Calculated properties

SeS in P2 by B3LYP → calculated band gap 2.13 eV
Mo<sub>3</sub>Sn in P6<sub>3</sub>/mmc, #194, (0001) surface plane, 9.3 Å thick film by DFT (PBEsol) → work function 4.65 eV
Mg<sub>3</sub>H<sub>4</sub>O<sub>5</sub> in P-3m1, #164, neutral Mg vacancy (site 2 of 2), supercell size: 48 atoms by hybrid DFT (HSE06) → calculated widest gap near the Fermi level 4.622 eV, calculated gap between filled and empty levels 0.000 eV, net spin moment of the cell 2 μB, largest spin moment on one atom 0.301 μB
SnPbSSe in R3m, neutral Pb-on-S antisite, 28-atom cell by DFT (PBEsol) → mean outward shift of the defect site's first shell of neighbours 0.120 Å, largest shift of a host atom 0.137 Å
Al<sub>2</sub>SeS in P3m1, #156, 2D slab, number of layers: 4 by PBE+D3(BJ) → cleavage energy 0.30 J/m²
WMoS3Se in Cm by vdW-DF-cx (remark: doubtful) → electron effective mass 0.59 electron masses
Li8SeS3 in Pm-3m by DFT (PBE) → mean electronic relative permittivity 4.005, long-wavelength refractive index (mean over directions) 2.001, birefringence (extraordinary less ordinary index) 0.000
GeSi<sub>3</sub>H, 2D slab, outermost H replaced by Br by HSE06@PBE → calculated band gap 1.07 eV
GeSe<sub>2</sub>O<sub>6</sub> in P2<sub>1</sub>/c, #14, (010) surface plane, 7.0 Å thick film by GLLB-SC → calculated smallest direct gap 5.981 eV; vs experimental value: bulk GeSe2O6 (P21/c): band gap 5.27 eV (powder, optical diffuse reflectance)
Ti, thin (0001)-oriented layer, thickness ≈ 14 Å, Ag substituted for the outermost Ti by DFT (PBE) → mean distance to the nearest neighbour 2.832 Å, height between the outermost atoms 11.50 Å, distance from a replaced site to the nearest atom of the rest of the film 2.873 Å
GeSSe in Cc by PET-OMat-S (machine-learned potential) → shear modulus (Hill average) 11.57 GPa, Young's modulus (Hill average) 27.86 GPa
rock-salt BaTe by DFT (PBEsol) → calculated band gap 1.53 eV
PbSbO2Cl in Cmcm, (100) surface, 11.4 Å film by r2SCAN+rVV10 → electron affinity 4.20 eV
SrCaPd<sub>2</sub>In in Cc, #9 by DFT (PBEsol) → volume 23.7 Å³ per atom
GaAlPSb in Pmm2, #25, neutral Sb vacancy, 32-atom supercell, referenced to the pure elements by DFT (LDA) (remark: doubtful: it includes the strain energy of another functional's geometry) → formation energy 2.81 eV
PtGe, thin (010)-oriented layer, thickness ≈ 7 Å, Zr substituted for the outermost Pt by DFT (PBEsol) → work function 4.05 eV
Al4HfZrC5 in R3m by DFT (PBEsol) → volume 11.8 Å³ per atom
delta-TiH<sub>2</sub> by DFT (PBE) → lattice constant a 4.422 Å, density 3.831 g/cm³, mean distance to the nearest neighbour 1.915 Å, shortest distance between two atoms 1.915 Å; vs experimental value: a = 4.458 Å (fcc, X-ray diffraction), density 3.752 g/cm³ (fcc)
GaTe, Sb-on-Te substitution in a sheet, site fraction 1/18 by PBE+D3 (remark: doubtful: it includes the strain energy of another functional's geometry) → substitution energy 1.34 eV
SnSi<sub>3</sub> in P-4m2, #115 by TPSS → calculated widest gap near the Fermi level 0.237 eV, calculated gap between filled and empty levels 0.237 eV
Li<sub>2</sub>ZnSi<sub>3</sub> in Cm, #8, neutral Li vacancy (10-fold site), 24-atom supercell, referenced to the pure elements by DFT (PBE) → formation energy 0.81 eV
SnGe<sub>3</sub>Si<sub>4</sub>C<sub>8</sub> in R3m, #160 by DFT (PBEsol) → electron effective mass 0.33 electron masses
Li<sub>2</sub>TaNbO<sub>6</sub> in R3, #146 by GW (G₀W₀@PBE) → calculated band gap 5.97 eV
GeCSi6O16 in P-4 by DFT (PBEsol) → energy of mixing from GeSi3O8 and CSi3O8 in the P-4 structure 0.623 meV/atom
wurtzite InN in P6<sub>3</sub>mc, #186, (11-20) surface plane, 3.5 Å thick film by PW91 (remark: doubtful: it includes the strain energy of another functional's geometry) → surface energy 1.21 J/m²
CuAl in P4/mmm, #123, (110) surface plane, 8.2 Å thick film by DFT (PBE) → work function 4.44 eV
GaAlNP in Cm, #8 by DFT (PBEsol) → lowest optical phonon at the zone centre (negative if imaginary) 82.82 cm⁻¹
Hf<sub>2</sub>SrBaO<sub>6</sub> in Cmmm by PBEsol+U → bulk modulus 162 GPa
Y<sub>2</sub>ScGaAl<sub>2</sub>N<sub>6</sub> in C2, #5 by optB88-vdW → electron effective mass 0.38 electron masses
α-MoO<sub>3</sub> in Pnma, #62, 2D slab, number of layers: 2 by vdW-DF2 → cleavage energy 0.39 J/m²
Nb<sub>2</sub>CN in P4/mmm, #123 by DFT (r2SCAN) → volume 11.0 Å³ per atom
rock-salt PbTe, (001) surface plane, 19.3 Å thick film by hybrid DFT (HSE06) → calculated smallest direct gap 1.405 eV; vs experimental value: bulk PbTe (rocksalt, Fm-3m): smallest direct gap 0.32 eV (300 K)